Compound; Symmetry; Case; Functional; Result; experiment
CrVO4-type PVO4; -; FM spin arrangement; PBEsol; largest local spin magnetic moment μ_spin 1.869 μ_B; PVO4 (Cmcm): ordered moment = 0.8 μB (for V, at 2 K, by neutron diffraction, on a powder)
hexagonal WSi2; P6222, No. 180; -4.5% (0001) biaxial strain; PBE; "hole effective mass (harmonic mean over directions) 0.678 m_0; ΔE vs. the undeformed cell 83.50 meV/atom; average in-plane stress (tensile positive) -23.95 GPa"; -
half-Heusler YNiSb; -; -; GW (G0W0@PBE); computed smallest direct gap 1.605 eV; -
SbBiCl4I4; Pmmm, No. 47; -; PBE+D3(BJ); near-Fermi-level density of states (DOS, window half-width ≈ 0.2 eV) 0.628 states/eV per atom; -
PdSn4; Ccce, No. 68; -; PBEsol; "lattice constant a 6.430 Å; b lattice parameter 11.43 Å; c-axis lattice parameter 6.410 Å; D_calc 8.193 g cm⁻³; nearest-neighbor distance averaged over all atoms 2.779 Å"; a = 6.442, b = 11.445, c = 6.389 Å (on the paper's own axes)
RbKAs2F12; P-1, No. 2; -; PET-MAD-S 1.6 (machine-learned potential); "VRH shear modulus G 11.25 GPa; E_VRH 28.46 GPa; ν (Hill average) 0.265; longitudinal wave velocity of the polycrystalline aggregate 3.114 km s⁻¹; transverse elastic wave velocity in the polycrystal 1.761 km s⁻¹; Debye temperature from elastic wave velocities 239.8 K"; -
KLaHfZrO6; I-4, No. 82; -; r2SCAN; hole effective mass (harmonic mean over directions) 1.331 m_0; -
In3AlSb2As2; C2, No. 5; +1.6% (100) biaxial strain; MACE-MPA-0+D3(BJ) (machine-learned potential); "ΔE vs. the undeformed cell 2.419 meV/atom; average in-plane stress (tensile positive) 0.801 GPa"; -
SnGe; Imm2, No. 44; uniaxial strain ∥ [010]: -2%; GFN1-xTB (tight binding); volume per atom 28.2 Å3/atom; -
HfSnS2Se2; P3m1, No. 156; -4.5% (0001) biaxial strain; PET-MAD-S 1.6+D3(BJ) (machine-learned potential); volume per atom 22.8 Å3/atom; -
SrHgPBr; Pmm2, No. 25; -; revPBE+D3(BJ); E_f -0.90 eV/atom; -
CaLi9Co2; P6/mmm, No. 191; -; PET-OMat-S (machine-learned potential); "elastic tensor component C44 5.83 GPa; ν (Hill average) 0.298; longitudinal wave velocity of the polycrystalline aggregate 4.301 km s⁻¹; transverse elastic wave velocity in the polycrystal 2.307 km s⁻¹; Debye temperature from elastic wave velocities 294.4 K"; -